First-principles data

When RbKTiCl6 (space group I-4) is calculated with LDA (remark: doubtful: it includes the strain energy of another functional's geometry), the E_f is -1.99 eV per atom.

When Cs2CrF4 (space group I4/mmm) is calculated with r2SCAN (remark: not the ground state), the E_f is -2.88 eV per atom.

When B7NAs6 (space group I-4m2) is calculated with PET-OMat-S (machine-learned potential), the wavenumber of the lowest-lying optical phonon at the Brillouin zone centre (negative if imaginary) is -381.8 cm-1.

Experimentally, ScAl3C3 (P63/mmc) has a volume of 11.68 Å³/atom (diffraction). We ran r2SCAN+rVV10 on ScAl3C3 (space group P63/mmc) and found that its atomic volume is 11.5 Å³/atom.

When Si3Ge6C (space group R3m) is calculated with EV93, the density of states N(E) averaged over approximately E_F ± 0.2 eV is 0.059 states/eV per atom.

When Co3NiGe4 (space group C2/m) is calculated with r2SCAN, the atomic volume is 13.0 Å³/atom.

In the lab, CdSe (hexagonal, P63mc) shows a band gap of 1.7 eV. When CdSe (space group P63/mmc) is calculated with HSE06 (remark: doubtful), the computed min. direct gap is 1.037 eV.

When Cs2Te3 (space group Cmc21) (-1% uniaxial strain along [100]) is calculated with AM05, the directional harmonic mean hole mass ⟨1/m_h*⟩⁻¹ is 1.135 mₑ.

We ran MS1 on WSnS2Se2 (space group R3m) and found that its density of states N(E) averaged over approximately E_F ± 0.2 eV is 0.137 states/eV per atom.

When Cd2PbS3 (space group P-3m1) is calculated with MACE-MPA-0 (machine-learned potential), the bulk modulus is 64 GPa.

We ran MS2 on SiGe (space group I-4) (in the SiSn lattice) (remark: doubtful: the gap is so narrow that the bands may be inverted) and found that its directional harmonic mean hole mass ⟨1/m_h*⟩⁻¹ is 0.050 mₑ.

As measured, Cl (Cmce) at ambient pressure has a highest zone-centre phonon of 539 cm⁻¹ (Raman spectroscopy). When elemental chlorine (space group Cmce) (3 GPa) is calculated with PET-OMAD-S+D3(BJ) (machine-learned potential) (remark: without LO-TO splitting), the highest-frequency Γ mode without LO–TO splitting is 461 cm-1.

When Al5N2As3 (space group R3m) is calculated with SCAN+rVV10, the computed band gap E_g is 0.00 eV.

We ran r2SCAN on Ge3NbO8 (space group Cmmm) and found that its computed band gap E_g is 0.00 eV.

When Co3Pd (space group Pmmn) is calculated with r2SCAN, the magnetization M is 1.49 μB/atom.

When tetragonal CsAuBr3 perovskite (space group I4/mmm) is calculated with revTPSS, the electron effective mass is 0.18 mₑ.

When Cu2ZnGeTe4 (space group I-42m) (+1% biaxial strain in the (110) plane) is calculated with vdW-DF-cx, the atomic volume is 27.6 Å³/atom.

We ran PET-MAD-S 1.6 (machine-learned potential) on LaWO4 (space group I41/a) and found that its elastic stiffness constant C44 is 42.08 GPa, its Poisson's ratio (Hill) is 0.358, its speed of sound (longitudinal, polycrystalline) is 5.054 km s⁻¹, its S-wave velocity of the polycrystalline material is 2.379 km s⁻¹ and its θ_D from the mean sound velocity is 328.8 K.

When Fe3Pt2Pd3 (space group P-4m2) is calculated with EAM (force field), the elastic stiffness constant C44 is 91.64 GPa, the Poisson's ratio (Hill) is 0.374, the speed of sound (longitudinal, polycrystalline) is 4.648 km s⁻¹, the S-wave velocity of the polycrystalline material is 2.085 km s⁻¹ and the θ_D from the mean sound velocity is 294.7 K.

We ran vdW-DF3-opt2 on Ge3S2Te4 (space group P3m1) (at 3 GPa) and found that its atomic volume is 23.1 Å³/atom.

We ran r2SCAN on BaMgAsF (space group P4/nmm) and found that its computed band gap E_g is 1.95 eV.

Measurements on O2 (α, C2/m) at ambient pressure find a density of 1.53 g/cm³ (crystallographic). We ran HSE06+D3 on α-O (space group C2/m) (at 3 GPa) and found that its length of lattice vector a is 5.447 angstrom, its cell length b is 3.096 angstrom, its c lattice constant is 3.987 angstrom, its density ρ is 1.876 g cm⁻³, its mean nearest-neighbour distance is 1.208 angstrom and its shortest O–neighbor distance in the first coordination shell is 1.208 angstrom.

We ran PBEsol+SOC on cobalt thiogallate (space group I-4) (parallel spin alignment) and found that its magnetization M is 0.43 μB/atom.

We ran MACE-MPA-0 (machine-learned potential) on Cs2ThBr6 (space group Fm-3m) and found that its G_Hill is 4.31 GPa, its Hill Young's modulus E_H is 10.92 GPa, its elastic stiffness constant C11 is 14.52 GPa, its elastic stiffness constant C12 is 4.40 GPa, its elastic stiffness constant C44 is 3.88 GPa and its Poisson's ratio (Hill) is 0.266.